Task: estimate the BLYP+D4 result for chalcopyrite GaAgTe2.
Answer: lowest optical phonon at the zone centre (negative if imaginary) 19.85 cm⁻¹

Q: What does GGA-PBEsol give for CaZnO2 (space group Cmcm)?
A: The hole mass (harmonic mean over directions) is 1.109 m_e.

Q: What does PBEsol+D3(BJ) give for GaPSe4 (space group P-42c, no. 112) (remark: doubtful: it relaxed to a cell whose proportions differ from the given one's by over 8%)?
A: The formation energy is -0.19 eV per atom.

Task: estimate the r²SCAN result for WNb3Si3Ge (space group Pm).
Answer: formation energy -0.21 eV per atom

Q: What does GGA-PBEsol give for InRu2Ta (space group Fm-3m, no. 225) (remark: without LO-TO splitting)?
A: The highest zone-center phonon frequency is 226 cm⁻¹.

Task: estimate the r2SCAN+D3(BJ)-ATM result for Mg2SiO4 (space group P-3m1, no. 164).
Answer: volume 10.3 Å³ per atom
Experimentally, Mg2SiO4 (Pnma) has a volume of 10.37 Å³/atom (diffraction).

Q: What does HISS give for ScY2MgO (space group P4/mmm, no. 123) (remark: doubtful: it relaxed to a cell whose proportions differ from the given one's by over 8%)?
A: The computed band gap is 0.00 eV.

Task: estimate the HSE result for Cu4RhMo (space group F-43m, no. 216).
Answer: formation energy 0.20 eV per atom